Simulation summary

tetragonal PrPdIn5 [#123] / r2SCAN / E_form -0.55 eV atom⁻¹
monoclinic PdSiS3(100) slab [#12] / r²SCAN+rVV10 / surface energy per unit area 0.16 J/m^2
triclinic Mn2Al13 [#2] / r2SCAN / mass density 3.27 g/cm³ / ΔE vs. competing phases 62 meV atom⁻¹ / E_coh per atom 3.61 eV atom⁻¹ / density of states at the Fermi energy 0.37 per eV per atom
Bi3InS6 [R3m] / r2SCAN / shear elastic modulus 10 GPa / E 27 GPa
tetragonal Ta3Te2 [#139] / r²SCAN+D4 / interlayer slip barrier per unit area 2.59 meV Å⁻² / interlayer sliding barrier (at the harder gap if there are two) 2.59 meV Å⁻²
tetragonal CaAg6Si2 [#123] / r2SCAN / incompressibility 90 GPa
monoclinic Ba8Mn8O21 [#6] / r2SCAN / incompressibility 107 GPa
orthorhombic MgGaO(BO3) [#62], neutral O monovacancy, in the oxygen-rich limit / HSE06 / formation energy E_f 5.45 eV
monoclinic Pb2HgO2I2 [#12] / r²SCAN+rVV10 / shear elastic modulus 16 GPa / E 41 GPa
cubic Sr4Al6WO16 [#217] / an estimate of Ce³⁺'s light (r²SCAN+U ΔSCF and a learned potential's force constants) (remark: in a strongly distorted host) / predicted Stokes shift ΔS of the Ce³⁺ activator 0.47 eV / predicted full width at half maximum of each of the two Ce³⁺ emission sub-bands at 300 K 278 meV
monoclinic Sc2Tc3Si4(100) slab [#14] / r2SCAN / work function Φ 4.54 eV
rhombohedral Ti2NbMo2(0001) slab [#166] / r2SCAN / surface energy per unit area 2.42 J/m^2